rock salt barium selenide in #225, at 0.5 GPa by PET-OMat-S (machine-learned potential) -> average volume per atom 36.9 Å³ per atom; vs experiment: BaSe (Fm-3m) at ambient pressure: volume 35.94 Å³/atom (diffraction)
AlB3N3P in #187 by rev-vdW-DF2 -> direction-averaged hole mass mh (harmonic mean) 0.535 m_e
K3Ca2Cl7 in I4/mmm by MACE-MPA-0 (machine-learned potential) -> average volume per atom 32.4 Å³ per atom
HfMoO5 in Pm by LDA -> direction-averaged hole mass mh (harmonic mean) 1.990 m_e